We ran PBE0@PBE on the strontium hafnium oxide SrHfO3 (Imma, No. 74) and found that its calculated smallest direct gap is 6.590 eV. As measured, SrHfO3 (Pnma) has a band gap of 6.1 eV (film, spectroscopic ellipsometry).
We ran GFN1-xTB (tight binding) on ordered Sn0.5Ge0.5C7 (P-4m2, No. 115) (+1% equibiaxial strain in (001), other strain components zero) and found that its energy relative to the unstrained cell is 3.830 meV/atom and its mean in-plane stress, positive in tension is 8.241 GPa.
We ran r²SCAN on the barium nickel tin oxide Ba5NiSn3O12 (P31m, No. 157) and found that its net moment is 0.10 μB per atom.
When the cesium copper aluminum iodide Cs2CuAlI6 (P4/mmm, No. 123) is calculated with PET-OMAD-S (machine-learned potential), the shear modulus (Hill average) is 12.71 GPa, the Young's modulus (Hill average) is 32.26 GPa, the elastic constant C11 is 43.95 GPa, the elastic constant C12 is 15.13 GPa, the elastic constant C13 is 14.74 GPa and the elastic constant C33 is 34.37 GPa.
When the vanadium tungsten oxide VWO5 (I4mm, No. 107) (at p = 4.5 GPa) is calculated with PBE, the density of states within about 0.2 eV of the Fermi level is 0.304 states/eV per atom.
When NaCl-type AgF is calculated with PW91 (remark: doubtful), the density of states within about 0.2 eV of the Fermi level is 0.154 states/eV per atom.
When the vanadium zinc germanide VZn2Ge (P4/mmm, No. 123) is calculated with PBE, the volume is 14.5 Å³ per atom.
When the sodium indium bromide NaInBr4 (P3m1, No. 156) is calculated with LDA+SOC, the volume is 25.8 Å³ per atom. Experimentally, NaInBr4 (P212121) has a volume of 32.80 Å³/atom (diffraction).
When anatase TiO2 (I41/amd) (-1.5% biaxial strain in the (001) plane) is calculated with GFN1-xTB (tight binding), the volume is 10.1 Å³ per atom. Measurements on unstrained TiO2 (I41/amd) find a volume of 11.36 Å³/atom (diffraction).
When GeSc3SbS7 (P3m1, No. 156) is calculated with vdW-DF-cx (remark: doubtful), the mean electron mass is 1.42 electron masses.
We ran PBE on the lead platinum molybdenum fluoride Pb2PtMoF12 (C2/m, No. 12) and found that its largest spin moment on one atom is 1.670 μB.
We ran PBEsol on the silver lithium bismuth antimonide Ag2Li4BiSb (P4/nmm, No. 129) (-0.5% axial strain in the [100] direction) and found that its lattice constant c is 15.15 Å, its density is 6.735 g/cm³, its mean distance to the nearest neighbour is 2.858 Å, its shortest distance from Bi to its first shell of neighbours is 2.902 Å, its longest distance from Bi to its first shell of neighbours is 3.057 Å and its mean transverse strain is 0.165 %.
We ran SevenNet-0+D3(BJ) (machine-learned potential) on the molybdenum chromium sulfide MoCrS4 (P-6m2, No. 187) (remark: without LO-TO splitting) and found that its top optical phonon is 426 cm⁻¹.
When the cesium vanadium bromide CsVBr3 (P6_3/mmc, No. 194) (biaxially strained by +1.5% in the (0001) plane) is calculated with PBEsol, the calculated band gap is 0.21 eV.
We ran PBE on ZnHgAsBr (P3m1, No. 156) and found that its volume is 28.8 Å³ per atom.
We ran PBEsol on Sr5Bi3 intermetallic (P6_3/mcm, No. 193) and found that its lattice constant a is 9.641 Å, its lattice constant c is 7.409 Å, its density is 5.931 g/cm³, its mean distance to the nearest neighbour is 3.360 Å, its shortest distance from Bi to its first shell of neighbours is 3.311 Å and its longest distance from Bi to its first shell of neighbours is 4.260 Å. Experiment gives Sr5Bi3 (P63/mcm) a = 9.63, c = 7.67 Å (Mn5Si3 type) and a density of 5.77 g/cm³ (Mn5Si3 type, X-ray diffraction).